SrS4 in P2/m by r2SCAN+rVV10 → cell volume per atom 24.3 A^3/atom
CaWO4 in I41/a, +0.75% shear strain between [001] and [110] by r²SCAN → energy relative to the unstrained structure 0.079 meV atom⁻¹, shear component of the stress tensor 0.258 GPa
CsCdClBr2 in P21/m by PBEsol → min. optical phonon freq. at Γ (imag. as negative) 33.70 cm-1, average ε_∞ 3.392, mean long-wavelength refractive index 1.842
CaMoO4 in P21/c by HSE06 → computed minimum direct energy gap 6.198 eV [expt.: CaMoO4 (I41/a): band gap 4.76 eV (single crystal, optical absorption edge)]
Sn2O3 in P21/c by PBEsol → cell volume per atom 13.9 A^3/atom
Zr2TiAg in P4/mmm by WC → ΔE_f -0.09 eV per atom
VRhSn in F-43m by PBEsol → compression modulus 165 GPa
Ba2AuCu in R3m, -2.4% uniaxial strain along [1-100] by r²SCAN → density of states within about 0.2 eV of the Fermi energy 0.659 states/eV per atom, average electron speed at the Fermi level 3.532 10⁵ m/s, energy relative to the unstrained structure 2.606 meV atom⁻¹, applied uniaxial stress (σ > 0 for tension) -0.854 GPa
Cs2SrPb2Se4 in C2/m, -0.5% biaxial strain in the (001) plane by LDA → computed minimum direct energy gap 1.039 eV
ordered AlP0.75Sb0.25 in Amm2, -2.4% uniaxial strain along [100] by PET-OMAD-S (machine-learned potential) → average lattice thermal conductivity at 300 K 26.32 W/m-K, κ_l,avg (300 K, no isotope scattering) 26.61 W/m-K
Ti2HfRh3 in P4/mmm by r²SCAN → ΔE_f -0.83 eV per atom
LuRh3B2 in P6/mmm by r²SCAN (remark: without LO-TO splitting) → highest Γ-point phonon frequency 605 cm-1
NbNiGe in P4/nmm by PET-OMat-S (machine-learned potential) → cell volume per atom 14.5 A^3/atom
Mg6Pd2Zn in P-3m1 by HISS → cell volume per atom 18.0 A^3/atom
tetragonal SrWO4 by HSE06+BSE → ground-state direct-exciton binding energy 1.808 eV, lowest optically allowed excitonic transition energy 4.486 eV, 589 nm refractive index with excitonic contributions included 1.954 [expt.: refractive index 1.8719 (at 589 nm, along c)]
HfSnPtS6 in P3m1 by r2SCAN+rVV10 → direction-averaged hole mass m_h (harmonic mean) 1.384 m0
ordered LiCdP0.5As0.5 in R3m by SevenNet-l3i5 (machine-learned potential) → ΔE_f -0.48 eV per atom
ordered In0.75Ga0.25As0.5Sb0.5 in Pmm2 by PET-OMAD-S (machine-learned potential) → Hill shear modulus 22.67 GPa, Young's modulus E in the Hill approximation 58.70 GPa, Poisson's ratio (Voigt–Reuss–Hill average) 0.295, estimated Vickers hardness (empirical correlation) 3.423 GPa, longitudinal sound speed in the polycrystalline material 3.724 km/s, shear sound speed (polycrystalline) 2.009 km/s
Na2ZnSiSe4 in I-4 by DSH → computed VBM–CBM gap 4.03 eV
AuAsO2 in P21/m, +1.6% biaxial strain in the (001) plane by r²SCAN (remark: doubtful: this method may have relaxed the cell to another structure than the given one) → low-frequency dielectric constant 15.3
MgZr3N in Pmmm by r²SCAN → unit cell dimension a 3.330 Å, cell parameter along the b axis 4.427 Å, c 6.490 Å, D_calc 5.415 g/cm3, average nearest-neighbor distance 2.435 Å
BaRh2Sb2 in I4/mmm by TM → ΔE_f -0.70 eV per atom
Li4AgCl5 in R3m by optB88-vdW → computed minimum direct energy gap 2.714 eV
FeIr2 in P-3m1 by HISS → density of states within about 0.4 eV of the Fermi energy 0.494 states/eV per atom, near-E_F spin polarization 12.23 %, maximum local spin moment 3.596 Bohr magnetons